Simulation summary

Formula	Space group	Functional	Mean atomic volume [Å^3/atom]	measured
Ga3NiCo	P3m1	r²SCAN	13	-
Th2CN	R-3m	r²SCAN	18	-
Ag3TaSe4	P-43m	r2SCAN+rVV10	29	-
Al2Ca3P4	C2/c	r²SCAN	22	-
GaBa	Cmcm	r2SCAN+rVV10	34	-
TiK2F6	P-3m1	r²SCAN	14	volume 14.63 Å³/atom (diffraction)
ReBi2YO8	P-1	r²SCAN	15	-
PdRhAs	Pnma	r2SCAN+rVV10	15	-